Calculated properties

formula, symmetry, case, method, remark, result, expt.
tetragonal ordered Mg₀.₅Zn₀.₅O, P4/mmm, "(001) biaxial strain, ε_∥ = -0.75%", HSEsol, -, calculated widest gap near the Fermi level 3.449 eV; calculated gap between filled and empty levels 3.449 eV, "Mg0.5Zn0.5O (alloy): band gap 4.5 eV (film, metastable solid solution)"
diopside (CaMgSi2O6), C2/c, "Bi substituting for Mg, 1 in 4", DFT (PBEsol), -, calculated widest gap near the Fermi level 3.688 eV; calculated gap between filled and empty levels 0.327 eV, -
ZrTiSn2S8, C2/m, -, hybrid DFT (HSE06), -, calculated widest gap near the Fermi level 0.956 eV; calculated gap between filled and empty levels 0.956 eV, -
KInS2, R-3m, "neutral O interstitial, 28-atom cell", DFT (LDA), -, calculated widest gap near the Fermi level 1.526 eV; calculated gap between filled and empty levels 1.526 eV, -
rutile germanium oxide, -, -, DFT (PBEsol), -, calculated widest gap near the Fermi level 1.588 eV; calculated gap between filled and empty levels 1.588 eV, band gap 4.6 eV (rutile)
S, P3221, "Sb substituting for S, 1 in 27", HSE06@PBE, doubtful, calculated widest gap near the Fermi level 1.540 eV, undoped S (Fddd): band gap 2.6 eV (300 K)
trigonal WMoS₃Te, P3m1, "substitutional antimony on the tungsten site, 1 of 4 replaced", DFT (LDA), -, calculated widest gap near the Fermi level 0.221 eV; calculated gap between filled and empty levels 0.000 eV, -
trigonal ordered Mg₀.₂₅Zn₀.₇₅O, P3m1, -, DFT (PBE), -, calculated widest gap near the Fermi level 1.370 eV; calculated gap between filled and empty levels 1.370 eV, "Mg0.25Zn0.75O (alloy, P63mc): band gap 3.83 eV (film, optical absorption)"
bütschliite K₂CaC₂O₆, -, "substitutional strontium on the potassium site, 25% Sr doping", HSE06@PBE, -, calculated widest gap near the Fermi level 3.232 eV; calculated gap between filled and empty levels 1.809 eV; net spin moment of the cell 1 μB; largest spin moment on one atom 0.108 μB, -
rock-salt ZnO, Fm-3m, "Ga substituting for Zn, 1 in 16", WC, -, calculated widest gap near the Fermi level 0.398 eV; calculated gap between filled and empty levels 0.000 eV, undoped ZnO (P63mc): band gap 3.35 eV (300 K)
potassium trifluorozincate fluoroperovskite, -, -, DFT (r2SCAN), -, calculated widest gap near the Fermi level 4.638 eV; calculated gap between filled and empty levels 4.638 eV, -
monoclinic silicon dioxide (SiO₂), C2, -, HSE06@PBE, -, calculated widest gap near the Fermi level 7.463 eV; calculated gap between filled and empty levels 7.463 eV, SiO2 (phase not stated): band gap 8.95 eV
Cs2SnSe3, C2/m, -, HSE06@PBE, -, calculated widest gap near the Fermi level 2.726 eV; calculated gap between filled and empty levels 2.726 eV, -
willemite-II silicon nitride, -, -, PBE0, -, calculated widest gap near the Fermi level 6.300 eV; calculated gap between filled and empty levels 6.300 eV, Si3N4 (amorphous): band gap 5.0 eV (298 K)
monoclinic AlGaB₄N₆, Pm, "neutral nitrogen vacancy defect (site 3 of 6), cell size N_atoms = 24", DFT (PBEsol), -, calculated widest gap near the Fermi level 2.184 eV; calculated gap between filled and empty levels 0.000 eV, -
trigonal ordered Ge₀.₃₇₅Si₀.₆₂₅, P3m1, "neutral germanium antisite on the silicon site (site 3 of 5), cell size N_atoms = 32", HSE06@PBE, -, calculated widest gap near the Fermi level 0.864 eV; calculated gap between filled and empty levels 0.864 eV, -
rhombohedral ordered In₁.₅Al₀.₅O₃, R3, "substitutional cadmium on the indium site (site 1 of 3), 1 of 12 replaced", DFT (LDA), -, calculated widest gap near the Fermi level 1.545 eV; calculated gap between filled and empty levels 0.000 eV, -
tetragonal KNbO₂S, P4mm, "substitutional barium on the potassium site, 1 of 6 replaced", rev-vdW-DF2, -, calculated widest gap near the Fermi level 1.785 eV; calculated gap between filled and empty levels 0.000 eV, -
monoclinic SnSi₅C₆, Pm, "substitutional aluminum on the silicon site (site 1 of 5), 1 of 10 replaced", GFN1-xTB (tight binding), -, calculated widest gap near the Fermi level 1.590 eV; calculated gap between filled and empty levels 0.000 eV, -
orthorhombic ordered Sn₀.₇₅Si₀.₂₅O₂, Cmmm, "substitutional nitrogen on the oxygen site (next to 1 Si and 2 Sn), 1 of 16 replaced", DFT (LDA), -, calculated widest gap near the Fermi level 0.844 eV; calculated gap between filled and empty levels 0.844 eV, -
monoclinic ordered AlP₀.₅As₀.₅, Cm, "substitutional cadmium on the aluminum site (next to 1 As and 3 P), -3.6% biaxial strain in the (112̄0) plane (cubic {110}), 1 in 18 substituted", DFT (PBE), -, calculated widest gap near the Fermi level 0.700 eV; calculated gap between filled and empty levels 0.000 eV, -
HfSiO4, Cmmm, "neutral O vacancy (next to 1 Hf and 2 Si), 24-atom cell", HSE06@PBE, -, calculated widest gap near the Fermi level 3.329 eV; calculated gap between filled and empty levels 0.928 eV, undoped HfSiO4 (amorphous): band gap 6.0 eV
orthorhombic boron nitride (BN), Fmm2, "neutral interstitial lithium atom, cell size N_atoms = 24", SCAN, -, calculated widest gap near the Fermi level 3.574 eV; calculated gap between filled and empty levels 0.000 eV, "undoped BN (phase not stated): band gap 6.4 eV (300 K, indirect)"
thiospinel manganese thiochromite, -, "neutral manganese vacancy defect, cell size N_atoms = 28", hybrid DFT (HSE06), not the ground state, calculated widest gap near the Fermi level 1.183 eV; calculated gap between filled and empty levels 0.000 eV; net spin moment of the cell 37 μB; largest spin moment on one atom 4.365 μB, -